Simulation summary

PBE gives AuAgIn in No. 194 a density of states within about 0.2 eV of the Fermi level of 0.223 states/eV per atom. GLLB-SC gives CdZnSSe in No. 156 (+1.5% biaxial strain in the (11-20) plane) an electron effective mass of 0.14 electron masses. PET-OMat-S (machine-learned potential) gives calcite-type vanadium(III) borate a volume of 9.4 Å³ per atom. Experiment gives it a volume of 8.64 Å³/atom (diffraction). PBEsol predicts that PbZn4S5 in R3m has an electron effective mass of 0.93 electron masses.